Calculated properties

Sr2Pt3LiSn4 (P-4m2, no. 115) by r²SCAN -> energy of formation -0.80 eV per atom
V5Pd (C2/m, no. 12), under biaxial strain of -0.75% in the (001) plane by optPBE-vdW -> density of states within about 0.2 eV of the Fermi level 0.949 states/eV per atom
Hf3N4 (Pnma, no. 62) by HSEsol+SOC -> calculated band gap 1.87 eV [experiment: Hf3N4 (I-43d): band gap = 2.05 eV (soft X-ray absorption and emission spectroscopy)]
In3Ga4SbAs6 (Cm), +1% biaxial strain in the (001) plane by r²SCAN -> volume 26.3 Å³ per atom
LaGaN2 (P3_121, no. 152), -1.2% axial strain in the [0001] direction by TASK -> mean electron mass 1.29 electron masses
wolframite InTaO4 (P2/c, no. 13) by HSE06 -> volume 12.1 Å³ per atom [experiment: volume = 11.98 Å³/atom (diffraction)]
TiMoNiAl5 (Pmm2, no. 25) by PBEsol -> volume 14.5 Å³ per atom
BaSrHfS4 (Cmmm, no. 65), +1% (001) biaxial strain, out-of-plane dimension fixed by M08-HX -> calculated smallest direct gap 3.996 eV
CoNiGe2Si2 (R3m, no. 160), under biaxial strain of +2% in the (0001) plane by vdW-DF2 -> density of states within about 0.2 eV of the Fermi level 0.281 states/eV per atom
Pt3HgIn2 (P4/mmm, no. 123) by BEEF-vdW (remark: doubtful: it relaxed to a cell whose proportions differ from the given one's by over 8%) -> volume 18.7 Å³ per atom
In2TiF6 (C2/m) by PET-OMat-S (machine-learned potential) -> lowest optical phonon at the zone centre (negative if imaginary) 34.52 cm⁻¹
Ba3Tl2O6 (I4/mmm, no. 139), fixed Ba3In2O6 cell by AM05 -> density of states within about 0.4 eV of the Fermi level 0.070 states/eV per atom
GeC (P3m1, no. 156) by GFN1-xTB (tight binding) (remark: doubtful: it relaxed to a cell whose proportions differ from the given one's by over 8%) -> volume 13.2 Å³ per atom
C6Br6 (P2_1/c, no. 14), fixed C6I6 cell by BEEF-vdW (remark: doubtful) -> hole mass (harmonic mean over directions) 3.359 m_e
Nb2Si (I4/mcm, no. 140) by r²SCAN -> density of states within about 0.2 eV of the Fermi level 0.637 states/eV per atom
Ag2Zn2AlGaSe6 (P1, no. 1), -4.5% axial strain in the [010] direction by HSE06 -> calculated band gap 1.31 eV
cotunnite-type PbBr2 (Pnma, no. 62) by evGW@r2SCAN -> calculated band gap 4.61 eV [experiment: band gap = 4.1 eV (8 K, two-photon excitation spectroscopy)]
Ca4TeSF4 (Cmmm, no. 65), +2.4% strain along [010], no Poisson relaxation by r²SCAN -> calculated band gap 2.83 eV
PrSCl (P4/nmm, no. 129) by PBEsol -> volume 21.6 Å³ per atom
GaCl2 (Cm, no. 8) by rev-vdW-DF2 (remark: doubtful: it relaxed to a cell whose proportions differ from the given one's by over 8%) -> mean electron mass 1.76 electron masses
WTi2Ge2Si4 (C2/m, no. 12), fixed WMo2Ge2Si4 cell by r²SCAN -> density of states within about 0.2 eV of the Fermi level 0.389 states/eV per atom
TiIr2Ni (I-4m2, no. 119) by SevenNet-0 (machine-learned potential) -> elastic constant C44 81.82 GPa, Poisson's ratio (Hill average) 0.399
Pd2AuTl (Pm-3m, no. 221) by PBEsol (remark: doubtful) -> energy relative to the Fm-3m order 39.11 meV/atom
In3Al2As2Sb3 (R3m), -3% biaxial strain in the (0001) plane by r²SCAN -> volume 28.8 Å³ per atom
TiNbMo2S8 (P-6m2, no. 187) by rev-vdW-DF2 -> density of states within about 0.4 eV of the Fermi level 0.332 states/eV per atom
BaSeBr (Immm), on the lattice of BaSBr by LDA -> calculated smallest direct gap 1.672 eV
Xe (Im-3m, no. 229) by QSGW -> calculated band gap 10.40 eV [experiment: Xe (solid, Fm-3m): band gap = 9.28 eV (exciton absorption spectrum)]
C15 LaAl2 by SevenNet-l3i5 (machine-learned potential) -> energy of formation -0.53 eV per atom [experiment: formation enthalpy = -150.62 kJ/mol (298 K)]
Zn7CuO8 (P4/mmm) by PBEsol -> lowest optical phonon at the zone centre (negative if imaginary) 100.2 cm⁻¹
Hg2PoTe (P4/mmm, no. 123) by HSE12 (remark: without LO-TO splitting) -> top optical phonon 102 cm⁻¹
UCuGa (P6_3/mmc, no. 194) by r²SCAN -> volume 17.7 Å³ per atom
ScTlSe2O8 (P-3m1, no. 164) by PBEsol (remark: doubtful) -> hole mass (harmonic mean over directions) 3.578 m_e